The (100) surface plane of Cd5SeTe4 (#119) (6.8 Å thick) was studied in HSE03, where its EA equals 3.76 eV.

Within HSE06, Cu4In3Sn3BiSb (#6) (remark: doubtful: it includes the strain energy of another functional's geometry) is found to have a ΔH_f of 0.02 eV per atom.

stannite CZTSe was studied in r²SCAN, where its calculated widest gap in the density of states around E_F equals 0.312 eV and its calculated HOMO-LUMO gap equals 0.000 eV. In the lab, Cu2ZnSnSe4 (I-4) shows a band gap of 1.0 eV.

ZrPt2S6 (#12) was studied in rVV10, where its electron effective mass m* equals 0.81 m_0.

Within r²SCAN, the (100) surface plane of In8Al (#139) (10.1 Å thick) (remark: doubtful) is found to have an electronic DOS in a window of about ±0.2 eV centered on the Fermi energy of 0.433 states/eV per atom.

A Rb-on-K substitution in KTe3O6F (#148) (site fraction 1/4) was studied in r²SCAN, where its ΔE_sub equals 0.02 eV.

Within PBEsol, ZnNbF6 (#148) (remark: doubtful: the average over energy may be far from the value at the Fermi level itself, and can even change the other way) is found to have an electronic DOS in a window of about ±0.4 eV centered on the Fermi energy of 0.999 states/eV per atom.

The (110) surface plane of Hf2AgCu (#99) (9.4 Å thick) was studied in PBEsol, where its vacuum work function equals 4.30 eV.

tetragonal yttrium dicarbide (#139) was studied in r²SCAN, where its electronic DOS in a window of about ±0.2 eV centered on the Fermi energy equals 0.242 states/eV per atom and its average electron speed at the Fermi level equals 9.649 10⁵ m/s.

Within HSE06, the neutral H interstitial in TlCdF2Cl (#99) (30 atoms per supercell, pure elements as reference) (remark: doubtful: it includes the strain energy of another functional's geometry) is found to have a formation energy E_f of 2.15 eV.

The (001) surface plane of WRh2 (#141) (11.5 Å thick) was studied in r2SCAN+SOC, where its calculated VBM–CBM gap equals 0.00 eV.

Within rVV10, the (010) surface plane of silver selenide (Ag2Se) (#62) (9.6 Å thick) is found to have an ionization potential of 5.38 eV.

The (10-10) surface plane of TaFeB (#189) (20.5 Å thick) was studied in HSE06 (remark: doubtful: it includes the strain energy of another functional's geometry), where its surface energy per unit area equals 3.93 J/m².

Within r²SCAN, a 2D form of SnZnSeTe is found to have an a-axis lattice constant of 4.095 Å and a thickness between the outermost atoms of 5.032 Å.

A Bi-on-Ru substitution in ruthenium dioxide (RuO2) (#205) (25% Bi substitution) was studied in PBEsol+DMFT, where its largest lasting magnetic moment of any d shell in the paramagnetic regime equals 0.765 μB and its largest unscreened (instantaneous) d-shell local moment equals 1.784 μB.

Cu4ZnCdGe2Te8 (#5) was studied in PBEsol, where its D_calc equals 6.042 g/cm³, its nearest-neighbor distance averaged over all atoms equals 2.573 Å, its a-axis lattice constant equals 8.542 Å, its lattice constant b equals 12.04 Å, its unit cell dimension c equals 8.543 Å and its angle between the a and c axes of the conventional cell equals 90.02 °.